DFT results

| Crystal | Symmetry | Theory | Remark | Atomic volume [Å3/atom] | experiment |
|---|---|---|---|---|---|
| PdIn | P2_13 | GGA-PBEsol | - | 17.5 | - |
| Sc2Hf3Co2 | P-1 | r²SCAN | - | 19.1 | - |
| TaNbFe2Co2Ga2 | P-4m2 | MACE-MPA-0 (machine-learned potential) | - | 13.1 | - |
| V3Cr2W3 | Fmmm | MACE-MPA-0 (machine-learned potential) | - | 14.2 | - |
| MgHg2Se2S | P1 | DFT-LDA | - | 25.6 | - |
| Sc4AsS3 | I4/mmm | PET-OMAD-S (machine-learned potential) | - | 17.8 | - |
| La5As4S | I4/mmm | r²SCAN | - | 29.0 | - |
| SnPt2Se6 | P-31m | rev-vdW-DF2 | - | 23.9 | - |
| Hf3Te | I-4 | PET-OMat-S (machine-learned potential) | - | 22.2 | - |
| Zr2TaNb2Fe | C2/m | GGA-PBEsol | - | 18.1 | - |
| Ti3Ir2CoInGaAl | Pm | MACE-MPA-0 (machine-learned potential) | - | 15.4 | - |
| WMoRu5Ir | Amm2 | HSE | - | 13.8 | - |
| Si3Ge2Sn | I-4m2 | r²SCAN | - | 23.1 | - |
| TaMo2C2 | C2/m | HSE | - | 11.8 | - |
| BaGa2Al4 | Cmmm | r²SCAN | - | 21.1 | - |
| Zr2Sn3S7Se3 | Cm | MACE-MPA-0+D3(BJ) (machine-learned potential) | - | 23.0 | - |
| CaSb2F12 | P-1 | rVV10 | - | 14.9 | - |
| post-perovskite CaSnO3 | - | HSE | - | 12.2 | CaSnO3 (Pm-3m): volume = 10.97 Å³/atom (diffraction) |
| PbCdSTe | R3m | PET-OMat-S (machine-learned potential) | - | 27.7 | - |
| Tl6Cd2BiSb | Pm | r²SCAN | - | 29.0 | - |
| LaPdCd | P-62m | r²SCAN | - | 23.9 | - |
| Ba2Ag4SnAs3 | P-4m2 | PET-MAD-S 1.6 (machine-learned potential) | - | 24.3 | - |
| Co2NiPtCu6 | Pm | HSE | doubtful: the cell isn't fully relaxed | 12.5 | - |
| Sr2AsCl | R-3m | DFT-LDA | - | 28.9 | - |
| Ir4SbAs3S4 | R3 | PET-OMat-S (machine-learned potential) | - | 17.3 | - |
| Nb4ReMo | P2/m | PET-OMat-S (machine-learned potential) | - | 17.2 | - |
| Lu4S3O4 | Amm2 | GGA-PBEsol | - | 15.6 | - |
| Zr3NbSe8 | R-3m | r²SCAN+D3(BJ) | - | 25.1 | - |
| Cs2CdSnTe4 | I-42m | PET-MAD-S 1.6+D3(BJ) (machine-learned potential) | - | 38.8 | - |
| chalcopyrite MgSnAs2 | I-42d | GGA-PBEsol | - | 27.6 | - |
| ordered HgSe0.2Te0.8 | I-4 | r²SCAN | - | 34.3 | - |
| NbMoS2Se2 | Cm | r²SCAN+D3(BJ)-ATM | - | 19.9 | - |